Computed values

| Compound | Symmetry | System | experiment | Theory | Remark | Result |
|---|---|---|---|---|---|---|
| Rb2NaLiZn2Se4 | C222 | - | - | optB88-vdW | - | volume 26 Å³ per atom |
| monoclinic TiSnTe4 | P2/m | pressurized to 1.5 GPa | - | r2SCAN+D3(BJ) | - | volume 29 Å³ per atom |
| hexagonal PbTe (lead monotelluride) | P6_3/mmc | +1.2% equibiaxial strain in (11-20) | - | revTPSS | - | energy relative to the unstrained cell 1.844 meV/atom; mean in-plane stress, positive in tension 0.725 GPa |
| tetragonal SnMnN2 | I-42d | using the ZnSnN2 cell parameters | - | r2SCAN | - | lowest optical phonon at the zone centre (negative if imaginary) 135.4 cm⁻¹ |
| tetragonal CuTe (cupric telluride) | P4_2/mnm | - | CuTe (Pmmn): volume = 21.37 Å³/atom (diffraction) | MS-B86bl | - | volume 25 Å³ per atom |
| MnNi2Zn4 | R-3m | - | - | r2SCAN+rVV10 | - | calculated band gap 0.0 eV |
| orthorhombic NiZr3O | Cmcm | - | - | vdW-DF2 | - | density of states within about 0.2 eV of the Fermi level 0.773 states/eV per atom |
| Pt3In2Cu | P-3m1 | on the lattice of Pt3Ag2Cu | - | LDA | - | density of states within about 0.2 eV of the Fermi level 0.543 states/eV per atom |
| Sn2PbSi5 | Cm | - | - | HSE06 | - | mean electron effective mass 0.20 electron masses |
| tetragonal Cu3AgY2 | P4mm | - | - | LAK | doubtful: it includes the strain energy of another functional's geometry | formation energy -0.1 eV per atom |
| tetragonal Au2KSbSe4 | I-42m | using the KAg2SbSe4 cell parameters | - | PBEsol | without LO-TO splitting | highest zone-center phonon frequency 215 cm⁻¹ |
| rhombohedral InHf2N | R-3m | - | - | PBEsol | - | density of states within about 0.2 eV of the Fermi level 0.372 states/eV per atom; mean Fermi velocity 4.417 10⁵ m/s; shear modulus (Hill average) 87.47 GPa; Young's modulus (Hill average) 220.6 GPa; Drude plasma energy (mean over directions) 4.128 eV; Drude plasma energy (in the basal plane) 4.188 eV |
| tetragonal AuRu2Y3 | P4/mmm | - | - | WC | - | volume 20 Å³ per atom |
| trigonal AlCo2Ge2 | P-3m1 | +2% equibiaxial strain in (0001), other strain components zero | - | vdW-DF2 | - | density of states within about 0.2 eV of the Fermi level 0.419 states/eV per atom; energy relative to the unstrained cell 6.938 meV/atom; mean in-plane stress, positive in tension 3.621 GPa |
| L10 CoPt | P4/mmm | - | ordered moment = 1.7 μB (for Co, on a powder) | r2SCAN+SOC | - | density of states within about 0.2 eV of the Fermi level 0.788 states/eV per atom; largest spin moment on one atom 2.140 μB; largest orbital moment on one atom, in size 0.071 μB |
| trigonal Zr3SnSTe7 | P3m1 | -3.6% equibiaxial strain in (0001), other strain components zero | - | rVV10 | - | density of states within about 0.4 eV of the Fermi level 0.458 states/eV per atom; energy relative to the unstrained cell 23.86 meV/atom; mean in-plane stress, positive in tension -3.438 GPa |